Calculated properties

Crystal	Space group	Case	experiment	Functional	Remark	Result
Pb3Cl3IBr2	R3	-	-	LDA	-	enthalpy of formation -1.17 eV/atom
Si5C3SnGe	Cm	-	-	SevenNet-l3i5 (machine-learned potential)	-	G_VRH 48.79 GPa; VRH Young's modulus 125.2 GPa; frequency of the highest optical mode at Γ in the computed cell 794.9 cm-1; Poisson's ratio (Voigt–Reuss–Hill average) 0.283; polycrystalline longitudinal sound velocity 6.169 km/s; polycrystalline transverse sound velocity 3.393 km/s
BaAs3	P2_1/c	-	-	PBEsol	-	enthalpy of formation -0.60 eV/atom
Ga2CuLiSe4	I-42m	lattice parameters set to LiCuAl2Se4 values	-	PBEsol	-	lowest Γ-point phonon frequency excluding acoustic modes (imaginary reported as negative) 65.54 cm-1
Bi2SnZn	I-42d	-	-	PBEsol	-	bulk modulus K 40 GPa
cristobalite-type GeO2	P4_12_12	-	GeO2 (rutile-type, P42/mnm): highest zone-centre phonon 873 cm⁻¹ (300 K, micro-Raman spectroscopy)	PET-MAD-S 1.6 (machine-learned potential)	without LO-TO splitting	highest optical phonon frequency at Γ 935 cm-1
Sn3ZrS6Te2	P3m1	-	-	optPBE-vdW	-	electronic DOS in a window of about ±0.4 eV centered on the Fermi energy 0.251 states/eV per atom
V4C2AsSe	P-6m2	lattice parameters set to Ti4C2AsSe values	-	r²SCAN	-	mean NN distance 2.260 Å; average of the 3 shortest interatomic distances from the V site 2.120 Å
Al4TaY	F-43m	lattice parameters set to ScTaAl4 values	-	r²SCAN	-	mean NN distance 2.739 Å; average of the 16 shortest interatomic distances from the Y site 3.082 Å
InPd3	Pm-3m	under uniaxial strain of +1.6% in the [110] direction	-	HSE06	without LO-TO splitting	highest optical phonon frequency at Γ 195 cm-1
Ti6O	P-31m	-1% isotropic strain within the (11-20) plane	unstrained Ti6O (P-31m): volume 15.43 Å³/atom (diffraction)	GFN1-xTB (tight binding)	-	average volume per atom 15.7 Å³ per atom
Al2ScSi	Cmcm	-	-	PBEsol	-	lowest Γ-point phonon frequency excluding acoustic modes (imaginary reported as negative) 130.4 cm-1; electron-phonon coupling strength λ 0.386; 300 K electron mean free path 6.857 nm
Ca3GeO5	P-43m	-	-	r²SCAN+D3(BJ)-ATM	-	me* 0.43 m_0
stannite SnMnCu2S4	-	+1.5% isotropic strain within the (110) plane	SnMnCu2S4 (I-42m): ordered moment 4.28 μB (for Mn, at 2 K, by neutron diffraction, on a single crystal)	r²SCAN	-	maximum local spin moment 4.325 μ_B; elastic strain energy 3.484 meV/atom; avg. in-plane stress (+ = tension) 1.832 GPa
V4Pd	I4/mmm	-	-	r²SCAN	-	average volume per atom 13.6 Å³ per atom
Cs3TaTe2Po2	Fmm2	-	-	mBEEF	-	calculated smallest direct gap 1.693 eV